[SevenNet-0 (machine-learned potential)] CuAg5As2S8 [C2], 0.5 GPa: average volume per atom = 22.2 Å³ per atom
[DFT (PBEsol)] CdIn2SiO6 [R3], R3 order with 62% unlike pairs: average volume per atom = 11.2 Å³ per atom
[MACE-MPA-0 (machine-learned potential)] VNiSi [Pnma], under uniaxial strain of -1.2% in the [001] direction: average volume per atom = 12.1 Å³ per atom
[PET-OMAD-S+D3(BJ) (machine-learned potential)] AsCl5 [C2/m], 1 GPa: average volume per atom = 23.4 Å³ per atom
[rVV10] C8H4As2 [P2_1/c], 4.5 GPa: average volume per atom = 11.5 Å³ per atom
[HSE06 hybrid DFT] TaVP2O10 [P4mm], 2 GPa: average volume per atom = 11.5 Å³ per atom
[BEEF-vdW] LaYIr2Zn [Pmmn], 6 GPa: average volume per atom = 20.5 Å³ per atom
[r2SCAN meta-GGA] CoCu3 [I4/mmm]: average volume per atom = 11.5 Å³ per atom
[HSE06 hybrid DFT] Sc6Ru3Au2 [Immm]: average volume per atom = 18.4 Å³ per atom
[DFT-LDA] CaB6 [Pm-3m]: average volume per atom = 9.8 Å³ per atom [experiment: volume 10.17 Å³/atom (diffraction)]
[r2SCAN+rVV10] Mn5CoZn4 [P4/mmm]: average volume per atom = 13.6 Å³ per atom
[EAM (force field)] AgAuAl [Amm2]: average volume per atom = 17.4 Å³ per atom